Simulation summary

Compound, Symmetry, Case, Theory, Remark, Result, experimental value
CdB₂HfO₆, R-3, -, GGA-PBEsol, -, average electron effective mass 0.57 m_0, -
GeBi4Te7, P-3m1, -, HSE, -, calculated direct band gap 0.698 eV, "band gap = 0.21 eV (powder, temperature dependence of resistivity in the intrinsic region)"
Cd₂TeSe, P-4m2, -3% biaxial strain in the (001) plane, GGA-PBE, -, volume 31.9 Å³ per atom, -
GeZrO₄, P-4m2, -, SevenNet-0 (machine-learned potential), -, volume 11.1 Å³ per atom, GeZrO4 (I41/a): volume = 10.41 Å³/atom (diffraction)
SnGe₃Si₂N₈, Pm, +0.8% uniaxial strain along [100], GGA-PBEsol, -, largest Si–ligand distance in the first coordination shell 1.806 Å; average strain perpendicular to the loading direction -0.317 %, -
Ba₂PbHf₃O₉, P4/mmm, -, HSE06@PBE, -, calculated bandgap energy 4.77 eV, -
SnGe, P2/c, -, LDA, -, unit-cell edge length a 2.985 Å; lattice parameter b 7.718 Å; c lattice constant 4.075 Å; density 7.234 g/cm³; average nearest-neighbor distance 2.713 Å; β (conventional cell) 110.7 deg, -
CdCl2-type nickel chloride, R-3m, at 1.5 GPa, PBE+D3(BJ), -, unit-cell edge length a 3.422 Å; c lattice constant 16.52 Å; density 3.853 g/cm³; average nearest-neighbor distance 2.370 Å; shortest Cl–neighbor distance in the first coordination shell 2.370 Å; largest Cl–ligand distance in the first coordination shell 2.370 Å, "NiCl2 (R-3m) at ambient pressure: a = 3.465, c = 17.304 Å (single crystal, single-crystal X-ray diffraction); NiCl2 (hexagonal, R-3m) at ambient pressure: density = 3.55 g/cm³ (298 K)"
Cd₄S₃Se, P3m1, "-1.5% biaxial strain in the (0001) plane, other dimensions held", Stillinger-Weber (force field), -, strain energy 5.372 meV/atom; ⟨σ∥⟩ (tension positive) -2.313 GPa, -
Mn3Co9Si, P63/mmc, -, GGA-PBE, -, unit-cell edge length a 7.023 Å; c lattice constant 6.996 Å, -
LiNiZn₂, Fm-3m, -, GGA-PBEsol, -, density 6.751 g/cm³; average nearest-neighbor distance 2.503 Å; unit-cell edge length a 5.781 Å; mean Li-site bond distance (CN = 8) 2.503 Å, -
scandium oxyfluoride, R-3m, -, GGA-PBEsol, -, static dielectric constant ε0 17.5, -
cubic perovskite KSnI3, Pm-3m, -, GGA-PBEsol, "doubtful: the k-mesh, or the interpolation on it, may be too coarse; without LO-TO splitting", ω_max(Γ) 52 cm^-1, -
In₂GaAlO₆, P-6m2, "+2% biaxial strain in the (11-20) plane, other dimensions held", LDA, -, strain energy 12.01 meV/atom; ⟨σ∥⟩ (tension positive) 8.298 GPa, -
FePtNi₂, Pmmm, "+1.6% biaxial strain in the (001) plane, other dimensions held", GGA-PBEsol, doubtful, strain energy 9.300 meV/atom, -
tin dioxide, P3₂21, -, AM05, -, calculated direct band gap 2.009 eV, "SnO2 (tetragonal, P42/mnm): band gap = 3.6 eV"